Measurements on In0.5Ga0.5N (alloy, wurtzite, P63mc) find a band gap of 1.75 eV (film, 295 K, optical absorption). At the PBE0@PBE level, the (110) GaInN2 surface [I-42d] (3.4 Å thick layer) shows a theoretical band gap Eg of 3.06 eV. In experiments on bulk AgP2BiSe6 (R-3), the band gap is 1.44 eV (single crystal, optical transmission). According to PBE+D3(BJ), a 2D sheet of AgP2BiSe6 [R-3] (N = 2 layers) has a theoretical band gap Eg of 1.37 eV.